Calculations on PoAlGaO4 (I-4m2, #119) with BLYP yield an orientationally averaged effective hole mass (harmonic average) of 1.358 m_e.

With PBEsol, we obtain for CaB2GeO6 (R-3, #148) a theoretical E_g^dir of 4.879 eV.

Calculations on HfZrO4 (I4_1/a, #88) with PBEsol yield an average κ_L at 300 K of 3.788 W/m·K, a phonon thermal conductivity κ_ph in the plane normal to c at 300 K of 4.055 W/m·K, a lattice thermal conductivity parallel to c (300 K) of 3.255 W/m·K and a mean κ_lat of the monoisotopic crystal at T = 300 K of 3.793 W/m·K.

With r2SCAN, we obtain for Pt3Al (P-6m2, #187) a basal-plane ρ_e-ph at 300 K of 4.969 μΩ-cm, a phonon resistivity ρ_ph parallel to c at T = 300 K of 12.38 μΩ-cm, an EPC constant λ of 0.240 and a mean free path of electrons at 300 K of 15.24 nm.

With vdW-DF-cx, we obtain for NaAlBiH (P6_3mc, #186) an enthalpy of formation of -0.2 eV atom⁻¹.

Calculations on MgAg2SiSSe3 (Cm, #8) with M06-2X yield a theoretical E_g^dir of 4.310 eV.

With SG4, we obtain for Sc2Au3Zn (P-3m1, #164) a cell volume per atom of 18 Å³ per atom.

Calculations on TiTaW2Si2 (Fmm2, #42) with MACE-MPA-0 (machine-learned potential) yield a minimum optical phonon frequency ω_min at the Γ point (imaginary modes negative) of 99.29 cm⁻¹.

Experiment gives unstrained MgSiP2 (chalcopyrite, I-42d) a band gap of 2.34 eV (UV-vis-NIR transmittance). With DD-r²SCANH, we obtain for chalcopyrite MgSiP2 (I-42d) (+2% uniaxial strain along [110]) a theoretical band gap of 2.1 eV.

Calculations on Mg2Cd2HgSe5 (Imm2, #44) with PBEsol+D3 yield an enthalpy of formation of -0.7 eV atom⁻¹.

Calculations on B3AsPSb (Cm) with RPA@r²SCAN yield an excess enthalpy over a mechanical mixture of Imm2 B3As2Sb and Imm2 B3P2Sb of 3.601 meV per atom.

With r²SCAN+rVV10, we obtain for Mo4STe7 (P3m1, #156) (uniaxially strained by -2% along [0001]) a ⟨ε_⊥⟩ of 0.158 %.

Calculations on ZnHg4Se2Te3 (I-4m2) with Stillinger-Weber (force field) (remark: without LO-TO splitting) yield a maximum zone-center phonon frequency (no LO-TO splitting) of 261 cm⁻¹.

Calculations on BeLiVO4 (I-4) (+2.25% biaxial strain in the (100) plane) with PBEsol yield a minimum optical phonon frequency ω_min at the Γ point (imaginary modes negative) of 211.1 cm⁻¹, an ε_∞ (isotropic average) of 3.495 and an orientationally averaged refractive index in the long-wavelength limit of 1.870.

Calculations on GaB2N2P (I-4m2, #119) with PBEsol (remark: doubtful) yield a static relative permittivity of 12.

With PET-OMAD-S (machine-learned potential), we obtain for HfZr3Hg2 (P4mm) (on the lattice of HfZr3Pt2) (remark: without LO-TO splitting) a maximum zone-center phonon frequency (no LO-TO splitting) of 223 cm⁻¹.

With HSE06, we obtain for MoRu3Cu2 (P4/mmm, #123) (with the lattice vectors of MoPt3Cu2) a density of states N(E) averaged over approximately E_F ± 0.2 eV of 1.093 states/eV per atom.

Calculations on ZrVP (P-62m, #189) (with the lattice vectors of ZrMoP) with PBEsol yield a theoretical band gap of 0.0 eV.

Calculations on Rb2Ag2HfS4 (C222, #21) with HSE06 yield a cell volume per atom of 28 Å³ per atom.

Calculations on rhombohedral FeF3 (R-3c) with HISS (remark: not the ground state) yield a magnetic moment per atom of 1.2 Bohr magnetons per atom.

Calculations on MgNiP (P-6m2, #187) with GAM yield a minimum optical phonon frequency ω_min at the Γ point (imaginary modes negative) of 212.0 cm⁻¹.

Calculations on TiNbGe2Si2 (F222, #22) with r²SCAN+SOC yield a cell volume per atom of 15 Å³ per atom.

With HSE06, we obtain for Sc2ZnHfO6 (R3, #146) a theoretical band gap of 6.1 eV.

With LDA, we obtain for Li2HgSe2 (I4/mmm) an orientationally averaged effective hole mass (harmonic average) of 0.567 m_e.